DFT results

formula & symmetry & system & experiment & functional & remark & result \\
\hline
B$_{3}$CsMg$_{4}$N$_{6}$ & P-1 & element: Cs & - & r2SCAN, harmonic & - & frequency of the lowest-lying optic mode at the Brillouin-zone centre (r²SCAN, imaginary taken as negative) 33 cm-1; ω$_{max}$(Γ) (r2SCAN, no LO-TO splitting) 1760 cm-1; ω$_{min}$ at cell-doubling q-points (r2SCAN, negative if imaginary) 15 cm-1; largest-magnitude imaginary frequency in the r2SCAN phonon spectrum (shown as negative, 0 if none) 0 cm-1; highest lattice vibrational frequency from the r2SCAN meta-GGA 1869 cm-1; phonon DOS centroid (r2SCAN) 505 cm-1 \\
HfN & P63/mmc & no spin & HfN (Fm-3m): volume = 11.53 Å³/atom (diffraction) & r2SCAN & - & average volume per atom 11.6 Å³ per atom \\
O$_{16}$Sn$_{7}$Ti & Immm & (100) slab & - & r2SCAN & - & surface formation energy 1.25 J/m2 \\
O$_{32}$PdSn$_{8}$Zn$_{15}$ & C2/m & - & - & r2SCANh & - & computed electronic band gap 1.23 eV \\
BeO$_{4}$SiZn & I-4 & (211) slab & - & r2SCAN & may be polar & surface formation energy 1.62 J/m2 \\
KMg$_{4}$SbTe$_{3}$ & P-3m1 & - & - & HSE06 & - & computed E$_{g}$^dir 1.76 eV; computed band gap with SOC 1.55 eV \\
Pd3Te2Se6 & R-3 & - & - & r2SCAN & - & bulk modulus B$_{0}$ 59 GPa \\
Ga$_{2}$O$_{4}$Zn spinel & - & - & - & G₀W₀@r2SCAN (with r2SCAN's spin-orbit coupling added) & - & computed minimum direct band gap (G0W0+SOC) 5.23 eV; computed ΔE$_{g}$ (direct minus fundamental, SOC-corrected G0W0) 0.25 eV \\
AlIn$_{2}$Mg$_{3}$P$_{3}$SSe$_{2}$ & Pmc2$_{1}$ & - & - & a search for surface states (r2SCAN+rVV10) & - & computed surface E$_{g}$ with a semi-local functional 2.21 eV \\
CO$_{4}$Si$_{3}$ & C2/c & (110) slab & - & r2SCAN & - & surface formation energy 1.01 J/m2 \\
FeMg$_{2}$N$_{6}$Ti$_{3}$ & C2/m & (131) slab, slab: large & - & r2SCAN & - & H adsorption energy (r2SCAN) -0.48 eV; OH adsorption energy using the regularized-restored SCAN (r²SCAN) functional -0.44 eV; r²SCAN adsorption energy difference ΔE_H − ΔE_OH -0.04 eV \\
FeGeIrRu & F-43m & - & - & r2SCAN & - & product of bulk resistivity and electron mean free path 16.9 10⁻¹⁶ Ω m²; ρ × λ (best axis) 16.9 10⁻¹⁶ Ω m²; resistivity times electron mean free path along the axis where the product is largest 16.9 10⁻¹⁶ Ω m²; current spin polarisation (positive for majority spin) 70 % \\
wurtz-stannite Cu$_{2}$S$_{4}$SiZn & - & - & smallest direct gap = 3.32 eV (wurtz-stannite, 300 K), density = 3.94 g/cm³ (orthorhombic wurtz-stannite, observed) & HSE06 & - & computed E$_{g}$^dir 2.64 eV; volumetric mass density 3.95 g/cm³; formation energy with respect to competing phases -24 meV per atom \\
Ba2WO5 & Pnma & - & - & HSE06 & - & magnetic moment per atom 0.00 μ_B/atom \\
Co$_{5}$Ni$_{2}$ & C2/m & (112) slab & - & r2SCAN & on (112), next to Co and Ni & H$_{2}$S dissociated-state energy with the fragments next to each other (r2SCAN meta-GGA) -2.84 eV \\
N$_{2}$SbZr$_{2}$ & P-3m1 & - & - & PBEsol & - & formation enthalpy -1.37 eV per atom \\
MgO$_{2}$Zn & Pna2$_{1}$ & - & - & r2SCAN & - & ε$_{elec}$ from r2SCAN 3.37 \\
Hf$_{13}$Li$_{5}$N$_{16}$ & P2/m & (001) slab & - & r2SCAN & - & surface formation energy 0.38 J/m2 \\
Se$_{4}$Te$_{2}$W$_{3}$ & Cmcm & - & - & r2SCAN+rVV10 & - & minimum anti-site pair energy 7.68 eV \\
Mg$_{3}$O$_{4}$Zn & P6$_{3}$/mmc & - & - & HSE06 & - & average volume per atom 11.1 Å³ per atom \\
La$_{2}$O$_{6}$Se & C2/c & - & - & HSE06 & - & static k value 14.9 \\
FGaO & Pnma & (010) slab, against: GaAs & - & HSE06, as a correction to r2SCAN+rVV10 & - & HSE06 ionisation potential (IP) 9.24 eV; E$_{vac}$ − E$_{C}$ (HSE06) 4.52 eV \\
Ge$_{16}$O$_{48}$TeTi$_{7}$ & P1 & - & - & HSE06 & - & volumetric mass density 4.20 g/cm³ \\
CSb$_{3}$Sr$_{2}$Th$_{3}$ & P6$_{3}$/mcm & - & - & r2SCAN & - & formation enthalpy -0.94 eV per atom \\
CsN$_{12}$Ta$_{6}$Zr$_{3}$ & P-31m & - & - & r2SCAN & - & bulk modulus B$_{0}$ 102 GPa \\
MgPt$_{2}$Sc & Fm-3m & point defect V$_{Mg}^{×}$, under magnesium-rich conditions & - & r2SCAN & - & defect formation energy 2.41 eV \\
CdIn$_{4}$S$_{4}$Se$_{4}$Zn & F-43m & (210) slab & - & r2SCAN+rVV10 & - & surface formation energy 0.65 J/m2 \\
Sc3B2C3 & Cmmm & - & - & r2SCAN & - & shear modulus 93 GPa; Young's modulus 229 GPa \\
inverse spinel Ga$_{2}$NiO$_{4}$ & Imma & - & - & r2SCAN+U & - & magnetic moment per atom 0.00 μ_B/atom \\
B$_{2}$C$_{4}$CsN & Amm2 & - & - & r2SCAN & - & computed electronic band gap 0.00 eV \\
O$_{8}$SSeSn & P-3 & (0001) slab & - & r2SCAN+rVV10 & - & ionisation energy I at the semilocal level 9.85 eV; semilocal EA 6.58 eV \\
GeOs$_{4}$Si$_{3}$ & R-3m & (0001) slab & - & r2SCAN & - & WF 4.66 eV \\